DFT results

When ZrS₂ (space group Pca2₁, no. 29) (+0.75% uniaxial strain along [100]) is calculated with PBEsol, the harmonic average of the effective mass of holes over crystal directions is 0.347 m₀, the ΔE vs. the undeformed cell is 0.499 meV/atom and the uniaxial stress (tension positive) is 1.096 GPa.
We ran AM05 on CrTaC₂ (space group R3̄m, no. 166) and found that its N(E_F) is 0.554 states/eV per atom, its average band velocity magnitude at E_F is 3.547 10⁵ m/s, its spin polarization near E_F is 31.42 % and its maximum local spin moment is 1.630 μ_B.
We ran PBE on NiMn₄P (space group Pccm, no. 49) and found that its a-axis lattice constant is 5.297 Å, its unit-cell parameter b is 5.545 Å and its c-axis length is 4.696 Å.
When delta-WN (space group P6̄m2, no. 187) (+0.75% uniaxial strain along [11-20]) is calculated with PBE, the minimum optical phonon frequency ω_min at the Γ point (imaginary modes negative) is 446.2 cm^-1.
When PbSiO₄ (space group I4̄m2, no. 119) is calculated with r2SCAN, the atomic volume is 12.1 A^3/atom.
In the lab, unstrained HfO2 (phase not stated) shows a static permittivity of 25 (298 K). When tetragonal HfO₂ (-1% biaxial strain in the (001) plane) is calculated with PBEsol (remark: doubtful), the static dielectric constant κ is 45.1.
When ordered Mg₀.₂Cd₀.₄Zn₀.₄Te (space group R3m, no. 160) is calculated with MACE-MPA-0 (machine-learned potential), the second-order elastic constant C44 is 12.01 GPa.
We ran PBEsol on Al4ZrC4 (space group P-3m1) (-3% uniaxial strain along [1-100]) and found that its density of states within about 0.4 eV of the Fermi energy is 0.120 states/eV per atom.
We ran rigid-ion Morse (force field) on SnSi₂O₆ (space group C2, no. 5) (remark: doubtful: it relaxed to a cell whose proportions differ from the given one's by over 8%) and found that its atomic volume is 14.8 A^3/atom.
We ran MACE-MPA-0 (machine-learned potential) on Lu₂La₂N₃F₃ (space group Pm, no. 6) (+2% biaxial strain in the (001) plane) and found that its atomic volume is 16.4 A^3/atom.
We ran PBE on GaPtLi₂ (space group F4̄3m, no. 216) and found that its E_form is -0.66 eV/atom.
We ran PBEsol on SrHfSb2Te2 (space group P4mm) (-1.5% biaxial strain in the (100) plane) and found that its minimum optical phonon frequency ω_min at the Γ point (imaginary modes negative) is 47.95 cm^-1.
Experimentally, Si3N4 (amorphous) has an electron mass of 0.5 m_e (film, approximate value). We ran PBEsol on α-Si3N4 (space group P31c) (-0.5% uniaxial strain along [0001]) and found that its conduction-band effective mass is 0.68 m₀.
We ran PBE on ordered LuAs₀.₇₅P₀.₂₅ (space group Pm3̄m, no. 221) (remark: doubtful) and found that its compression modulus is 85 GPa.
As measured, unstrained WO3 (P21/c) has a volume of 13.22 Å³/atom (diffraction). When ReO3-type WO₃ (+0.5% biaxial strain in the (001) plane) is calculated with AM05, the atomic volume is 13.9 A^3/atom.
We ran vdW-DF-cx on NiRuFe₂ (space group R3̄m, no. 166) (remark: doubtful: it includes the strain energy of another functional's geometry) and found that its E_form is 0.13 eV/atom.
When Ga3AlO6 (space group Cm) (-1.5% biaxial strain in the (001) plane) is calculated with PET-OMat-S (machine-learned potential), the ΔE vs. the undeformed cell is 4.743 meV/atom and the average in-plane stress (σ_xx + σ_yy)/2 (tensile > 0) is -4.767 GPa.
We ran PET-OMat-S+D3(BJ) (machine-learned potential) on ordered In₀.₅Ga₀.₅Se₀.₅Te₀.₅ (space group R3m, no. 160) (-1.2% biaxial strain in the (0001) plane) and found that its atomic volume is 29.0 A^3/atom.
In experiments on GaN (P63mc), a = 3.189, c = 5.186 Å (wurtzite, quoted experimental value) and the density is 6.1 g/cm³ (298 K). When wurtzite GaN (space group P63mc) is calculated with PBE, the a-axis lattice constant is 3.219 Å, the c-axis length is 5.244 Å, the ρ_calc is 5.909 g/cm3, the average nearest-neighbor distance is 1.968 Å and the shortest interatomic distance involving Ga is 1.968 Å.
We ran PET-MAD-S 1.6 (machine-learned potential) on SnCdS2 (space group P4/mmm) (remark: without LO-TO splitting) and found that its maximum zone-center phonon frequency (no LO-TO splitting) is 160 cm^-1.
When Pt2CuAl5 (space group Pm) (-1.5% biaxial strain in the (010) plane) is calculated with r2SCAN, the maximum first-shell bond length around copper is 3.109 Å and the out-of-plane strain ε_⊥ for the (010) orientation is 3.000 %.
We ran PBE on GeC (space group R3̄m, no. 166) and found that its compression modulus is 149 GPa.
We ran PBEsol on VMoO5 (space group P4/n) (remark: doubtful: the cells may differ in a second way, such as a distortion that only some of them made, so their differences needn't come from the stated change) and found that its magnetization M is 0.09 Bohr magnetons per atom.
We ran r2SCAN+D3(BJ) on GaBSb₂ (space group R3m, no. 160) and found that its density of states within about 0.2 eV of the Fermi energy is 0.025 states/eV per atom.
When ordered GaAs₀.₂₅Sb₀.₇₅ (space group Amm2, no. 38) is calculated with r2SCAN, the atomic volume is 27.3 A^3/atom.
In the lab, LaAs (Fm-3m) shows a volume of 28.72 Å³/atom (diffraction). When B1 LaAs is calculated with PBEsol, the atomic volume is 28.6 A^3/atom.
We ran PBEsol on K₃ClI₂ (space group P3̄m1, no. 164) and found that its compression modulus is 14 GPa.
We ran r2SCAN+SOC on TiSnPb₂O₆ (space group Fm3̄m, no. 225) (-2.25% biaxial strain in the (001) plane, other dimensions held) and found that its harmonic average of the effective mass of holes over crystal directions is 0.492 m₀, its ΔE vs. the undeformed cell is 18.57 meV/atom and its average in-plane stress (σ_xx + σ_yy)/2 (tensile > 0) is -10.96 GPa.
We ran PBE+U on CrLi₂Cs₂O₄ (space group P1̄, no. 2) and found that its E_form is -2.03 eV/atom.
When Cu₃Co₂ (space group R3̄m, no. 166) (+1% biaxial strain in the (0001) plane, other dimensions held) is calculated with PBE, the density of states within about 0.2 eV of the Fermi energy is 0.876 states/eV per atom, the spin polarization near E_F is -61.75 %, the maximum local spin moment is 1.681 μ_B, the ΔE vs. the undeformed cell is 3.020 meV/atom and the average in-plane stress (σ_xx + σ_yy)/2 (tensile > 0) is 4.001 GPa.
When CsGeVO₄ (space group Pnma, no. 62) is calculated with PBE+U, the magnetization M is 0.29 Bohr magnetons per atom.
When AlBiO₃ (space group R3̄c, no. 167) (at 2 GPa) is calculated with WC, the calculated bandgap energy is 2.46 eV.